According to AM05, Fe3Si2 (space group R-3m) has a volume per atom of 12.0 Å³ per atom.
At the r2SCAN+D3(BJ) level, 1T-titanium diselenide (space group P-3m1) shows an elastic tensor component C13 of 14.13 GPa, an elastic tensor component C33 of 40.64 GPa, an elastic tensor component C44 of 15.27 GPa and a ν_H of 0.218. When it is measured, the C33 is 39 GPa and the C44 is 14.3 GPa.
According to GGA-PBEsol, Li2Se2Sr (space group P-3m1) has a lowest zone-center optical phonon frequency (negative if imaginary) of 101.5 cm-1, an average high-frequency dielectric constant of 4.938, a mean long-wavelength refractive index of 2.222 and a linear birefringence (e-ray index minus o-ray index) of -0.005.
At the LDA level, potassium hexabromoplatinate(IV) (space group P4/mnc) shows a volume per atom of 26.3 Å³ per atom. Experimentally, K2PtBr6 (Fm-3m) has a volume of 30.80 Å³/atom (diffraction).
According to rVV10, C4H10N4Se2 (space group P-1) (at 4 GPa) has a volume per atom of 8.9 Å³ per atom.
According to PBEsol+U, MnO3Pb2 (space group P-3m1) has a max. atomic spin moment m_s of 4.200 μ_B.
According to MS0, Cs2KRbSe6 (space group Cm) has a volume per atom of 36.8 Å³ per atom.
According to WC, alpha-alane (aluminum hydride) (at 5 GPa) has a m_h* (harmonic average over directions) of 0.905 m_0.
At the r²SCAN level, BiCo3CuIn (space group P3m1) shows a magnetic moment per atom of 0.59 μB/atom.
At the r²SCAN level, Rh4Ru (space group R-3m) shows a formation energy per atom of 0.01 eV per atom.
At the SevenNet-0+D3(BJ) (machine-learned potential) level, Cd3S6Te2Zn5 (space group P3m1) (+1.6% biaxial strain in the (0001) plane, other dimensions held) shows an energy difference ΔE with respect to the unstrained lattice of 4.980 meV/atom and a mean in-plane stress σ_∥ (positive = tensile) of 2.015 GPa.
At the r²SCAN level, SrPdSn4 (space group Cmcm) shows a ρ of 7.130 g/cm³, a nearest-neighbor distance averaged over all atoms of 2.928 Å, an a-axis lattice constant of 4.607 Å, a lattice constant b of 18.33 Å, a lattice parameter c of 7.377 Å and an average Sr-site bond length (17 nearest neighbors) of 3.694 Å.
According to rev-vdW-DF2, CuMgZr (space group P4/nmm) has a formation energy per atom of -0.13 eV per atom.
According to GGA-PBEsol, cubic GeO3Ti has a bulk modulus B_0 of 198 GPa.
According to r2SCAN-L, CaO4 (space group P2/m) has a reflectance (589 nm) of 14.37 %, a refractive index at a wavelength of 589 nm of 0.474, an absorption index k at 589 nm of 0.206, a refractive index at a wavelength of 193 nm of 2.093 and an absorption index k at 193 nm of 0.426.
According to r²SCAN, AlNi4Ru3 (space group Pmmm) (+1.5% biaxial strain in the (001) plane) has a volume per atom of 12.1 Å³ per atom.
According to MACE-MPA-0 (machine-learned potential), HfN3Ti2 (space group P21/m) has a Voigt–Reuss–Hill shear modulus of 141.2 GPa, a Young's modulus E in the Hill approximation of 357.3 GPa, a ν_H of 0.265, a v_L (polycrystal) of 7.229 km s⁻¹, a polycrystalline shear wave velocity of 4.085 km s⁻¹ and a Θ_D (elastic) of 620.8 K.
According to r²SCAN, Ag2GeS3 (space group Cmc21) (+2.4% biaxial strain in the (100) plane, other dimensions held) has a computed direct band gap of 0.981 eV. In experiments on unstrained Ag2GeS3 (Cmc21), the smallest direct gap is 2.13 eV (powder, UV-vis diffuse reflectance).
At the PET-OMat-S (machine-learned potential) level, Ca4S3 (space group R-3m) shows a volume per atom of 26.2 Å³ per atom.
At the HSE06 level, SiSn (space group I-4) (-0.8% biaxial strain in the (001) plane) shows a strain along the (001) plane normal of 0.641 %.
At the HSE06 level, AsHf6Sb2 (space group P-62m) shows an electronic DOS in a window of about ±0.2 eV centered on the Fermi energy of 0.558 states/eV per atom.
At the MACE-MPA-0 (machine-learned potential) level, AlAs5In4 (space group Cm) (+1.5% biaxial strain in the (100) plane) shows a volume per atom of 28.8 Å³ per atom.
At the PET-OMat-S (machine-learned potential) level, Ta6Pt7 (space group R-3m) shows a volume per atom of 16.9 Å³ per atom.
According to HLE17, Bi2Hf2NiRu (space group I-42d) (remark: doubtful: the gap is so narrow that the bands may be inverted) has a CBM effective mass of 0.53 m_0.